First-principles data

We ran r²SCAN on Li4CuAgSb2 (space group P-4m2) and found that its theoretical E_gap is 0.72 eV.
We ran HSE on MnS (manganous sulfide) (space group P63/mmc) and found that its theoretical E_gap is 2.29 eV.
We ran HSE on Al1 In1 O3 (space group P63/mmc) and found that its theoretical E_gap is 4.11 eV.
We ran r2SCAN+U on Cs3 Mn1 O3 (space group P-1) and found that its theoretical E_gap is 2.07 eV.
When O9 Ti3 V2 (space group C2/c) is calculated with r2SCAN+U, the theoretical E_gap is 1.17 eV.
When monazite-type thorium(IV) silicate is calculated with HSE, the theoretical E_gap is 6.91 eV.
We ran HSE on Ga1 Ge1 N3 Zn1 (space group C2221) and found that its theoretical E_gap is 2.95 eV. Measurements on Ga1 Ge1 N3 Zn1 (alloy, P63mc) find a band gap of 3.03 eV (diffuse reflectance).
We ran HSE on Fe1 Hg3 S4 (space group Pmm2) and found that its theoretical E_gap is 0.97 eV.
When KTlSe (space group Pbcm) is calculated with DD-r2SCANH with spin-orbit coupling, the theoretical E_gap is 1.48 eV.
We ran HSE on Cs1 N3 O10 Ti1 (space group P21) and found that its theoretical E_gap is 4.15 eV.
We ran DD-r2SCANH with spin-orbit coupling on SrCdO2 (space group R-3m) and found that its theoretical E_gap is 4.39 eV.
When In2S (diindium sulfide) (space group P-3m1) is calculated with HSE, the theoretical E_gap is 0.00 eV.
When Ca1 Ge3 Te4 (space group R3m) is calculated with r2SCAN+rVV10, the theoretical E_gap is 0.91 eV.
We ran HSE on Cs2 Ge1 Mg1 Te4 (space group Fddd) and found that its theoretical E_gap is 1.66 eV.
We ran HSE on Ag2HgSnTe3S (space group Cm) and found that its theoretical E_gap is 0.55 eV.
We ran HSE on LiErSe2 (space group R-3m) (remark: 4f levels left out) and found that its theoretical E_gap is 2.43 eV.
When ordered K0.5Na0.5LiMgSiS4 (space group P-4) is calculated with HSE, the theoretical E_gap is 4.48 eV.
We ran HSE on BeCoSbS2 (space group Pca21) and found that its theoretical E_gap is 1.67 eV.
We ran HSE on Ga2 Ge1 O5 (space group C2/m) and found that its theoretical E_gap is 4.61 eV.
When ZnGa2SnP4 (space group I-4) is calculated with DD-RSH-CAM with spin-orbit coupling, the theoretical E_gap is 1.85 eV.
When Cs2 Se3 V1 (space group C2/m) is calculated with HSE, the theoretical E_gap is 2.32 eV.
We ran optB86b-vdW on Cu3Se4 (space group R-3m) and found that its theoretical E_gap is 0.00 eV.
We ran HSE on O11 Ta2 Tl2 W1 Zr1 (space group P-1) and found that its theoretical E_gap is 2.62 eV.
We ran HSE06 with spin-orbit coupling on Cu1 P1 Se1 Th1 (space group P3m1) and found that its theoretical E_gap is 1.63 eV.
We ran HSE on Cs2 S4 Si1 Sr1 (space group P21/c) and found that its theoretical E_gap is 4.56 eV.
We ran HSE on Cd1 Dy6 O12 Ti1 (space group Cm) (remark: 4f levels left out) and found that its theoretical E_gap is 4.82 eV.
We ran r²SCAN on Bi2 Sb2 Sn1 (space group P-3m1) and found that its theoretical E_gap is 0.00 eV.
When ZnInON (space group Pca21) is calculated with r2SCAN+rVV10, the theoretical E_gap is 0.49 eV.
We ran r2SCAN+U on BaCu2Ge2O7 (space group Pnma) and found that its theoretical E_gap is 2.45 eV.
We ran HSE on O4 Pb1 Sn1 (space group Cmmm) and found that its theoretical E_gap is 1.37 eV.
When Al2S3 (dialuminum trisulfide) (space group Pnma) is calculated with DD-RSH-CAM, the theoretical E_gap is 4.76 eV. When Al2S3 (wurtzite) is measured, the band gap is 4.1 eV (298 K).
We ran HSE on RbAgSe2 (space group P4/mbm) and found that its theoretical E_gap is 1.14 eV.